First-principles data

Formula & Symmetry & Case & Functional & Result & experiment \\
\hline
intermetallic Y$_2$Cu$_2$Pb & P4/mbm & - & r2SCAN meta-GGA & volume per atom 21.6 Å3/atom & - \\
ordered In$_{0.5}$Al$_{0.5}$N & Pna2$_1$ & - & HSEsol & theoretical E$_g$ (direct) 2.87 eV; theoretical density 5.67 g/cm^3; energy relative to the most stable decomposition products 11 meV per atom & In0.5Al0.5N (alloy, wurtzite, P63mc): optical gap = 2.56 eV (film, sputtered on sapphire, degenerate n-type 10^20-10^21 cm-3, Burstein-Moss shifted) \\
BeZnSi$_2$P$_4$ & I$\bar{4}$ & interstitial selenium atom (Se$_\text{i}$) & r2SCAN, against HSE06's band edges & donor level below the CBM 1.42 eV; depth of the defect's deepest level from the nearer band edge 0.56 eV & - \\
intermetallic SrInBi & Pnma & - & r2SCAN+rVV10 & formation enthalpy -0.72 eV per atom & - \\
wurtz-stannite Li$_2$CdGeO$_4$ & - & - & r2SCAN meta-GGA & theoretical E$_g$ (direct) 3.21 eV & - \\
Zr4SiC2 & Cmcm & (130) surface & r2SCAN meta-GGA & r2SCAN molecular adsorption energy of NH$_3$ -1.10 eV & - \\
La2B4O9 & P-1 & - & r2SCAN meta-GGA & theoretical density 4.99 g/cm^3; energy relative to the most stable decomposition products 8 meV per atom; E$_{coh}$ 6.94 eV per atom & - \\
InGeSe$_3$ & P$\bar{3}$1m & - & HSE06 hybrid DFT & theoretical bandgap energy 1.23 eV & - \\
iron germanide Fe$_7$Ge & I4/mmm & - & r2SCAN meta-GGA & formation enthalpy 0.01 eV per atom & - \\
LiTeBr$_4$ & P$\bar{1}$ & - & r2SCAN+rVV10 & bulk modulus 13 GPa & - \\
scandium molybdenum oxide ScMoO$_4$ & P$\bar{1}$ & - & HSE06 hybrid DFT & theoretical E$_g$ (direct) 1.91 eV; theoretical band gap with SOC 1.91 eV & - \\
CdZnTe2 & I-42d & (102) surface & the study of adsorption in HSE06 (starting from r2SCAN's structures) & HSE06-calculated hydrogen adsorption energy ΔE_H 1.71 eV & - \\
intermetallic MgPd$_2$Al & P4/mmm & (1 0 2)-oriented surface & r2SCAN meta-GGA & work function 4.51 eV & - \\
palladium sulfide Pd$_2$S$_3$ & Pmmn & (0 0 1)-oriented surface & r2SCAN meta-GGA & r2SCAN-calculated hydrogen adsorption energy ΔE_H 0.83 eV; CO adsorption energy (r2SCAN) -0.075 eV; r2SCAN adsorption energy of H relative to that of CO 0.90 eV & - \\
Mg7Hg8SnSi16As32 & I-4 & - & r2SCANh & theoretical bandgap energy 0.20 eV & - \\
scandium titanium nitride Sc$_4$TiN$_5$ & I4/mmm & - & r2SCAN meta-GGA & formation enthalpy -2.12 eV per atom & - \\
lanthanum palladium antimonide LaPdSb & P6$_3$/mmc & neutral palladium-site vacancy (V$_\text{Pd}$) & r2SCAN meta-GGA & change in net magnetic moment per vacancy 0.00 μ_B & - \\
tetragonal SrHfO$_3$ & I4/mcm & - & G0W0 from r2SCAN & theoretical E$_g$^QP (G₀W₀) 6.42 eV & SrHfO3 (cubic perovskite, Pm-3m): band gap = 6.1 eV \\
intermetallic TiV$_2$Mo & Immm & - & r2SCAN meta-GGA & theoretical bandgap energy 0.00 eV & - \\
SrO2 & I4/mmm & temperature: 300 & self-consistent phonons (a learned potential corrected by r2SCAN, on DFT's structure as the potential relaxed it when warm) & lowest static phonon frequency in the supercell at 300 K (SCPH, r2SCAN-corrected potential) 59 1/cm; static ω of the softest cell-doubling phonon (T = 300 K, SCPH, r²SCAN-corrected ML potential) 62 1/cm; static-limit frequency of the softest q = 0 optical phonon at 300 K from SCPH with a machine-learned force field corrected to r²SCAN 110 1/cm; anharmonicity measure σ including zero-point motion at 300 K from SCPH with an r2SCAN-corrected potential 0.39; volume at 300 K from SCPH with an r2SCAN-corrected machine-learned potential 14.25 Å3/atom; vibrational free energy at 300 K from SCPH with an r2SCAN-corrected potential 9.5 meV per atom & volume = 13.76 Å³/atom (diffraction) \\
Sc$_2$GeTe$_4$ & C2/m & neutral germanium-site vacancy (V$_\text{Ge}$), Ge-rich & r2SCAN+rVV10 & E$_{form}$ 0.11 eV & - \\
CsCl-type LiTl & - & - & r2SCAN meta-GGA & formation enthalpy -0.25 eV per atom & formation enthalpy = -53.6 kJ/mol, or -0.278 eV/atom (B2) \\
strontium tantalum oxide SrTa$_2$O$_6$ & Pnma & (1 0 1)-oriented surface, on: anion & r2SCAN meta-GGA & E$_{ads}$(H) on an anion 0.88 eV & - \\
NaB3 & P4/mbm & Cr on Na's site & r2SCAN, against HSE06's band edges & donor level below the CBM 0.73 eV; depth of the defect's deepest level from the nearer band edge 0.73 eV & - \\